Computed values

When CaScMoO4 (P4122) is calculated with r2SCAN+U, the calculated energy gap is 3.5 eV.
We ran r²SCAN on TlBI4 (I-4) and found that its calculated energy gap is 2.8 eV.
We ran HSEsol on cubic MgO2 and found that its calculated energy gap is 6.6 eV. As measured, MgO2 (Pa-3) has an optical gap of 4.41 eV (nanostructure, UV-Vis absorption).
We ran r2SCAN+rVV10 on HgCaF4 (I41/amd) and found that its calculated energy gap is 3.0 eV.
We ran r²SCAN on BeMg5N4 (Pm) and found that its calculated energy gap is 1.8 eV.
We ran HSE06 on K2TeBr6 (P4/mnc) and found that its calculated energy gap is 2.7 eV. When K2TeBr6 (P21/c) is measured, the optical gap is 2.17 eV (optical).
When LiSi2N3 (Cmc21) is calculated with evGW0, the calculated energy gap is 7.6 eV. Measurements on it find an optical gap of 6.4 eV (the energy of exciton creation, at an unstated temperature, by diffuse reflectance).
We ran GGA-PBE on NaBaAs (P-62m) and found that its calculated energy gap is 0.7 eV.
When InNi4Y (F-43m) is calculated with r²SCAN, the calculated energy gap is 0.0 eV.
We ran r²SCAN on Sn2Ir2Ti (P-3m1) and found that its calculated energy gap is 0.0 eV.
We ran HSE06 on NaHgAs (P63/mmc) and found that its calculated energy gap is 0.0 eV.
We ran r²SCAN on MgEuSi (Pnma) and found that its calculated energy gap is 0.0 eV.